Calculated properties

Calculations on CrAl$_2$ScN (P4/mmm) with DFT (PBEsol) yield a calculated energy gap of 0.0 eV. Calculations on Bi$_4$O$_2$S$_2$TeSe (Cm) with rVV10 yield an average electron effective mass of 0.24 m₀. Calculations on CaYCo$_2$Ge$_2$ (C2/m) with DFT (PBEsol) yield an a-axis length of 7.058 Å, a lattice constant b of 4.079 Å, a cell parameter along the c axis of 7.567 Å, a mass density of 5.977 g/cm3, a nearest-neighbor distance averaged over all atoms of 2.564 Å and an average distance between Y and its 12 nearest neighbours of 2.923 Å. With rVV10, we obtain for 2H-TaS2 (P63/mmc) (+3% biaxial strain in the (0001) plane) a lowest ω$_{opt}$(Γ) (< 0 if imaginary) of 26.04 cm⁻¹. With r2SCAN+SOC, we obtain for Al$_2$Rh (C2/m) a DOS within ~0.2 eV of E$_F$ of 0.422 states/eV per atom. Calculations on Rh3Ni2 (C2/m) with DFT (r2SCAN) yield an a-axis length of 8.144 Å, a lattice constant b of 3.680 Å, a cell parameter along the c axis of 5.772 Å, a mass density of 11.33 g/cm3, a nearest-neighbor distance averaged over all atoms of 2.560 Å and a conventional unit cell angle β of 133.7 degrees. With DFT (PBEsol), we obtain for ordered Cs$_{0.5}$Rb$_{0.5}$CdP (P-3m1) a ΔE$_f$ of -0.3 eV/atom. Calculations on ZrSi$_5$N$_8$ (R-3m) with PET-MAD-S 1.6+D3(BJ) (machine-learned potential) yield a ΔE$_f$ of -1.1 eV/atom. With DFT (r2SCAN), we obtain for Nb$_2$PdSi$_2$ (Immm) a mass density of 7.608 g/cm3, a nearest-neighbor distance averaged over all atoms of 2.486 Å, an a-axis length of 3.770 Å, a lattice constant b of 5.224 Å, a cell parameter along the c axis of 7.724 Å and a Nb-site bond length averaged over the 15 nearest neighbours of 2.977 Å. Calculations on Cu$_2$Au$_2$SnPbO$_4$ (C2) with DFT (PBEsol) (remark: doubtful) yield a mean clamped-ion dielectric constant of 10.83 and a static refractive index n(0) averaged over directions of 3.291. Calculations on SiS$_2$ (Pnnm) with DFT (PBEsol) yield a calculated energy gap of 0.5 eV. With DFT (PBEsol), we obtain for MoPt$_2$Cu (Pmmm) an incompressibility of 266 GPa. Calculations on K2TeSOF4 (Cm) with r2SCAN+D4 yield an average electron effective mass of 1.02 m₀. Calculations on YScZr (P3m1) with BEEF-vdW yield a DOS within ~0.2 eV of E$_F$ of 1.487 states/eV per atom, an average Fermi velocity of 2.207 10⁵ m/s, a direction-averaged ω$_p$ of 3.085 eV, a Drude ħω_p (ab-plane component) of 3.443 eV, a Drude plasma energy ħω_p along the c axis of 2.202 eV and a ρ$_{0λ}$ averaged over transport directions of 14.89 10⁻¹⁶ Ω m². With DFT (PBEsol), we obtain for BeZnO$_2$ (I-42d) a V/N of 9 Å^3/atom. Calculations on Sc$_2$TiGeC (P4/mmm) with MACE-MPA-0 (machine-learned potential) yield a Hill shear modulus of 79.46 GPa, a Young's modulus (Voigt–Reuss–Hill average) of 189.5 GPa, an elastic modulus C$_{11}$ of 195.0 GPa, an elastic modulus C$_{12}$ of 35.83 GPa, an elastic modulus C$_{13}$ of 54.79 GPa and an elastic modulus C$_{33}$ of 256.4 GPa. Calculations on MgO (under uniaxial strain of -2% in the [001] direction) with DFT (r2SCAN) yield a V/N of 9 Å^3/atom. In experiments on unstrained MgO (Fm-3m), the volume is 9.35 Å³/atom (300 K, diffraction). Calculations on ordered CoAl$_{0.75}$Ga$_{0.25}$Ge (I4mm) with PET-OMat-S (machine-learned potential) yield a Hill shear modulus of 61.08 GPa, a Young's modulus (Voigt–Reuss–Hill average) of 156.2 GPa, an elastic modulus C$_{11}$ of 176.4 GPa, an elastic modulus C$_{12}$ of 65.35 GPa, an elastic modulus C$_{13}$ of 83.23 GPa and an elastic modulus C$_{33}$ of 271.0 GPa. Calculations on CuAg$_3$Si$_2$Se$_6$ (P1) with DFT (PBEsol) yield a longitudinal sound speed in the polycrystalline material of 3.896 km/s, a v$_t$ (polycrystal) of 1.789 km/s and a Debye temperature from elastic wave velocities of 211.2 K. With DFT (r2SCAN), we obtain for RbSnInCl$_6$ (P312) (remark: doubtful) a direction-averaged hole mass m$_h$ (harmonic mean) of 7.101 m₀. Calculations on Pt$_3$Sn (P6$_3$/mmc) (fixed Ni$_3$Sn cell) with DFT (PBEsol) (remark: doubtful) yield a DOS within ~0.2 eV of E$_F$ of 0.400 states/eV per atom. With DFT (PBEsol), we obtain for EuTi$_2$Ir$_2$ (I4/mmm) (fixed CaTi$_2$Ir$_2$ cell) a net spin moment of 1.4 μB per atom. With DFT (PBEsol), we obtain for TiSnPtSe$_6$ (P3m1) (biaxially strained by +3.6% in the (0001) plane) a DOS within ~0.2 eV of E$_F$ of 0.293 states/eV per atom. Calculations on Cs$_2$AgAuTe$_2$ (P-6m2) with MACE-MPA-0 (machine-learned potential) yield an elastic modulus C$_{44}$ of 8.07 GPa, a Poisson's ratio (Voigt–Reuss–Hill average) of 0.275, a longitudinal sound speed in the polycrystalline material of 2.570 km/s, a v$_t$ (polycrystal) of 1.433 km/s and a Debye temperature from elastic wave velocities of 140.6 K.